PBE run on karrooite (MgTi2O5) (Cmcm), (001) surface, 15.2 Å film finished: electron affinity = 3.9 eV
PBE+D3(BJ) run on WS2 (P63/mmc, #194), ultrathin sheet, 1-layer finished: electron affinity = 3.7 eV [experiment: WS2 (R3m): electron affinity = 3.62 eV (film, 1 layer, inverse photoemission with UPS)]
HSE06 run on Ga3PAs2 (Imm2, #44), (010) surface plane, 18.0 Å thick film finished: electron affinity = 3.7 eV
rev-vdW-DF2 run on β-PbO (Pbcm), sheet, 1 layer finished: electron affinity = 2.1 eV
PBE run on CuIn2PS2 (I-4m2, #119), (100) surface plane, 4.0 Å thick film finished: electron affinity = 4.2 eV
r²SCAN run on InGaAsSb (R3m), (11-20) surface, 6.6 Å film finished: electron affinity = 4.6 eV
PBE run on skippenite (Bi2Se2Te), ultrathin sheet, layer count 2 finished: electron affinity = 4.8 eV
PW91 run on NaSrAs (P-62m, #189), (10-10) surface plane, 6.7 Å thick film finished: electron affinity = 2.6 eV
LDA run on Al2S3 (R-3c), (0001) surface, 10.9 Å film finished: electron affinity = 5.9 eV
PBE+D3(BJ) run on portlandite (CaH2O2), ultrathin sheet, layer count 2 finished: electron affinity = 1.1 eV
HSE06@PBE run on AsSbI6 (R3), sheet, 1 layer finished: electron affinity = 3.7 eV
HSE06@PBE run on PbSnO2 (P21/m, #11), ultrathin sheet, 1-layer finished: electron affinity = 1.9 eV
PBE+D3 run on Na2Ag3Cl5 (C2/m, #12), (010) surface plane, 7.9 Å thick film finished: electron affinity = 2.9 eV
LDA run on Ga2TeSe (P63mc, #186), ultrathin sheet, 1-layer (remark: doubtful) finished: electron affinity = 4.5 eV
PBEsol run on ScInN2 (R-3m, #166), (10-10) surface plane, 3.8 Å thick film finished: electron affinity = 4.0 eV
LDA run on K2ClBr (R-3m), (11-20) surface, 6.6 Å film finished: electron affinity = 1.9 eV
PW91 run on GeSiO4 (C2221), (110) surface, 14.9 Å film finished: electron affinity = 3.7 eV
PBEsol run on FeNiB2 (P21/m, #11), (010) surface plane, 7.5 Å thick film (remark: doubtful) finished: electron affinity = 5.3 eV
PBEsol+D3 run on wurtzite CdTe, (11-20) surface plane, 6.9 Å thick film finished: electron affinity = 3.3 eV [experiment: CdTe (cubic, F-43m): electron affinity = 4.28 eV]
HSE03 run on Ge2STe (Cm, #8), (010) surface plane, 9.9 Å thick film finished: electron affinity = 4.1 eV
r²SCAN+D3(BJ) run on CsTlClI (P4mm, #99), (110) surface plane, 3.4 Å thick film finished: electron affinity = 1.8 eV
HSEsol run on chalcopyrite MgSiAs2, (110) surface plane, 8.4 Å thick film finished: electron affinity = 4.1 eV
PBEsol run on ScB2N3 (C2/m, #12), (110) surface plane, 7.6 Å thick film finished: electron affinity = 2.9 eV
HSE06@PBE run on wulfenite (PbMoO4), (001) surface plane, 12.3 Å thick film finished: electron affinity = 3.9 eV